Simulation summary

At the r2SCAN+rVV10 level, KAsSe2 in P-1 shows a magnetic moment of 0.0 μB per atom.
At the r²SCAN level, SrAl2SiO6 in Cmcm, No. 63 shows a magnetic moment of 0.0 μB per atom.
At the r2SCAN+rVV10 level, Be2Ru(CN)6 in Immm, No. 71 shows a ΔEf of -0.1 eV per atom.
At the r²SCAN level, CaThB4C4 in P4/m, No. 83 shows a room-temperature resistivity of 42 uOhm cm.
According to r²SCAN, BaWO2F4 in Cm, No. 8 (remark: without LO-TO splitting) has a highest phonon wavenumber at q = 0 (without LO–TO splitting) of 966 1/cm.
According to r²SCAN, SrSb2S2 in C2/m, No. 12 has a magnetic moment of 0.0 μB per atom.
According to r²SCAN, α-PbO2 in Pbcn, No. 60 has a volume of 14 Å³ per atom. Experimentally, PbO2 (Pbcn) has a volume of 13.49 Å³/atom (diffraction).
According to r²SCAN, SrVSbO6 in P312 has a density of 4.80 g/cm3 and an atomisation energy per atom of 5.26 eV per atom.
According to r2SCAN+rVV10, Th2GeN2Se2 in R-3m, No. 166 has a ΔEf of -1.6 eV per atom.
At the r2SCAN+rVV10 level, CuTe2 in P-3m1, No. 164 shows a density of 7.59 g/cm3, an energy above the lowest-energy combination of other phases of 31 meV atom⁻¹, an atomisation energy per atom of 3.06 eV per atom and a density of states at the Fermi level of 0.50 per eV per atom.
At the r²SCAN level, PbClF in P-6m2, No. 187 shows a magnetic moment of 0.0 μB per atom.
According to rev-vdW-DF2, NaMgN in P4/nmm, No. 129 has a ΔEf of -0.4 eV per atom.
At the r2SCAN+rVV10 level, cubic BAs shows a ΔEf of -0.1 eV per atom.
At the HSE06 level, SrThO2Te in Cmcm, No. 63 shows a theoretical Eg of 2.7 eV.
According to r²SCAN, Li7TaO6 in R3, No. 146 has an electronic dielectric constant of 3.24, a lowest zone-center optical phonon frequency of 189 1/cm and a highest optical phonon frequency for q → 0 including the nonanalytic term of 797 1/cm.
According to PBEsol, LiPd4InSi in P4/mmm, No. 123 has a magnetic moment of 0.0 μB per atom.